{"compound": "KCaBiI6", "space_group": "P312", "system": "+0.8% biaxial strain in the (0001) plane", "method": "MACE-MPA-0 (machine-learned potential)", "V/N [Å³ per atom]": 49.5}
{"compound": "TiRhAg", "space_group": "C2/c", "method": "r2SCAN+SOC", "V/N [Å³ per atom]": 15.5}
{"compound": "TeO2", "space_group": "Fdd2", "system": "+2% biaxial strain in the (001) plane", "method": "DFT (PBEsol)", "V/N [Å³ per atom]": 15.8, "experimental value": "unstrained TeO2 (P41212): volume = 14.70 Å³/atom (diffraction)"}
{"compound": "ordered FeAl1.5Ga0.5", "space_group": "C2", "system": "+1% biaxial strain in the (001) plane", "method": "DFT (PBEsol)", "V/N [Å³ per atom]": 12.7}
{"compound": "SrCaPt2Ge6", "space_group": "Amm2", "method": "PET-OMat-S (machine-learned potential)", "V/N [Å³ per atom]": 20.8}
{"compound": "Zr4RuPd", "space_group": "P4/mmm", "method": "revTPSS", "V/N [Å³ per atom]": 19.1}
{"compound": "Rb4AlGa3Si2Ge2", "space_group": "Imm2", "system": "+1.6% uniaxial strain along [001]", "method": "PET-MAD-S 1.6+D3(BJ) (machine-learned potential)", "V/N [Å³ per atom]": 29.4}
{"compound": "Sb4AlP4As", "space_group": "I-4m2", "method": "r2SCAN+rVV10", "V/N [Å³ per atom]": 26.4}